DFT results

(101̄0) hexagonal ErPt₅ surface in No. 191; r2SCAN; surface energy: 1.51 J m-2
tetragonal garnet CaGeO₃; HSE06; theoretical smallest valence-to-conduction band separation at the same k-point: 4.65 eV; theoretical electronic band gap E_g with SOC included: 4.58 eV
(110) cubic CrMg₇O₃₂Sc₁₆ surface in No. 215; r2SCAN; surface energy: 1.71 J m-2
wolframite-type GaTaO4 in P2/c, interstitial Mg; the study of a defect (r2SCAN, against HSE06's band edges, with one trapped carrier's self-interaction removed); E_form (mid-gap Fermi level, growth conditions favoring the defect): 0.31 eV; interstitial formation energy at mid-gap (elemental reference): -2.73 eV
Cd5OS4 in I-4m2; HSE06; theoretical smallest valence-to-conduction band separation at the same k-point: 1.72 eV; theoretical electronic band gap E_g with SOC included: 1.70 eV; crystallographic density D_x: 5.04 g/cm³; energy above the lowest-energy combination of other phases: 40 meV atom⁻¹
tetragonal Nb₅Sb₄ in No. 87; r2SCAN+rVV10; cell volume per atom: 21.2 Å^3/atom [measured: volume 21.02 Å³/atom (diffraction)]
(101) tetragonal S₄SiZn₂ surface in No. 121; DD-RSH-CAM, as a correction to r2SCAN; DD-RSH-CAM electron affinity: 2.69 eV; DD-RSH-CAM ionization energy (IE) of the lowest-energy facet: 7.54 eV
orthorhombic Ga₄Mg₄Nd₃ in No. 71; r2SCAN; modulus of rigidity: 46 GPa; E-modulus: 109 GPa
orthorhombic ordered Hg₀.₅Cd₀.₅Te₀.₅S₀.₅ in No. 24; r2SCAN+rVV10; theoretical electronic band gap: 0.37 eV
tetragonal BMn₅Pd₁₅ in No. 123; r2SCAN; bulk modulus K: 159 GPa
(101̄0) hexagonal BiPd₂Te surface in No. 187; RPA, on RPBE's structures; CO adsorption energy E_ads calculated within the random-phase approximation (RPA): -0.57 eV
rhombohedral CaNi₄O₈ in No. 166; r2SCAN; formation enthalpy: -1.39 eV atom⁻¹
4H-SZn; HSE06; theoretical electronic band gap: 3.32 eV [measured: band gap 3.85 eV (4H)]
Cd6FeO8 in I4/mmm; r2SCAN; modulus of rigidity: 47 GPa; E-modulus: 127 GPa
spinel CdS₄Y₂; HSE06; theoretical smallest valence-to-conduction band separation at the same k-point: 2.11 eV; theoretical electronic band gap E_g with SOC included: 2.08 eV; crystallographic density D_x: 3.91 g/cm³; energy above the lowest-energy combination of other phases: -1 meV atom⁻¹ [measured: density 3.94 g/cm³ (spinel, X-ray density)]
hexagonal N₆Nb₅ in No. 193; r2SCAN; formation enthalpy: -1.28 eV atom⁻¹